First-principles data

crystal, symmetry, functional, result, measured
CrPO4, "I4_1md, tetragonal", r2SCAN+U, maximum atomic magnetic moment μ_max 2.34 Bohr magnetons; μ0M 0.00 T; E(lowest non-FM order) − E(FM) -13 meV per magnetic atom, "CrPO4 (Cmcm): ordered moment = 2.55 μB (for Cr, 5 K, powder neutron diffraction)"
Cs2NaPbF6, Fm-3m, DFT (r2SCAN), maximum atomic magnetic moment μ_max 0.17 Bohr magnetons; μ0M 0.00 T; E(lowest non-FM order) − E(FM) -2 meV per magnetic atom, -
UZrN2, "R-3m, rhombohedral", DFT (r2SCAN), maximum atomic magnetic moment μ_max 1.64 Bohr magnetons; μ0M 0.46 T; absolute DOS spin polarization at EF 11 %; E(lowest non-FM order) − E(FM) 13 meV per magnetic atom, -
Ba4CrO5, "P4/nmm, tetragonal", r2SCAN+U, maximum atomic magnetic moment μ_max 3.00 Bohr magnetons; μ0M 0.00 T; E(lowest non-FM order) − E(FM) -59 meV per magnetic atom, -